We ran HSE06, of the electrons alone, at long wavelengths on PbTa2O6 (P4/m) and found that its refractive index is 2.187 and its birefringence is 0.062.
We ran r²SCAN, of the electrons alone, at long wavelengths on BaB2O3F2 (P321) and found that its refractive index is 1.660 and its birefringence is 0.023.
We ran r²SCAN, of the electrons alone, at long wavelengths on KMg2Zn2P3 (R-3m, No. 166) and found that its refractive index is 2.913 and its birefringence is 0.524.
We ran r²SCAN, of the electrons alone, at long wavelengths on KBi(IO3)4 (Cc, No. 9) and found that its refractive index is 2.049 and its birefringence is 0.074.
We ran r²SCAN, of the electrons alone, at long wavelengths on NaBiTi2O6 (R-3) and found that its refractive index is 2.566 and its birefringence is 0.123. Experiment gives Na0.5Bi0.5TiO3 (alloy, R3c) a refractive index of 2.346 (film, at 2066 nm, ellipsometry).
When B8 barium oxide is calculated with r²SCAN, of the electrons alone, at long wavelengths, the refractive index is 2.044 and the birefringence is 0.046. When BaO (rock-salt, Fm-3m) is measured, the refractive index is 1.98 (at 589 nm).
We ran r²SCAN, of the electrons alone, at long wavelengths on Ba2Bi2O5 (P2_1/c, No. 14) and found that its refractive index is 2.181 and its birefringence is 0.186.
When Na3VS4 (sodium tetrathiovanadate) (I-43m, No. 217) is calculated with r²SCAN, of the electrons alone, at long wavelengths, the refractive index is 2.315 and the birefringence is 0.000.
When ThTi2O6 (thorium titanate) (C2/m, No. 12) is calculated with r²SCAN, of the electrons alone, at long wavelengths, the refractive index is 2.248 and the birefringence is 0.105.
We ran r²SCAN, of the electrons alone, at long wavelengths on marcasite-type ruthenium diphosphide (Pnnm, No. 58) and found that its refractive index is 4.172 and its birefringence is 0.479.
When scheelite-type silver perrhenate is calculated with r²SCAN, of the electrons alone, the refractive index is 2.069 and the birefringence is 0.003.
We ran r²SCAN, of the electrons alone, at long wavelengths on KLiO (P63/mmc) and found that its refractive index is 1.705 and its birefringence is 0.151.
When KNaTiO3 (C2/c, No. 15) is calculated with r²SCAN, of the electrons alone, the refractive index is 1.772 and the birefringence is 0.235.
When alpha-lanthanum metaborate is calculated with r²SCAN, of the electrons alone, at long wavelengths, the refractive index is 1.777 and the birefringence is 0.102. As measured, it has a refractive index of 1.662 (monoclinic, single crystal, at 589 nm, least principal value).
We ran r²SCAN, of the electrons alone, at long wavelengths on GeF2 (P212121) and found that its refractive index is 1.703 and its birefringence is 0.047.
When alpha-PbO2-type germanium dioxide (Pbcn, No. 60) is calculated with r²SCAN, of the electrons alone, at long wavelengths, the refractive index is 2.026 and the birefringence is 0.045. In experiments on GeO2 (amorphous), the refractive index is 1.6176 (at 486 nm). In experiments on GeO2 (hexagonal, P3121), the size of the birefringence is 0.04.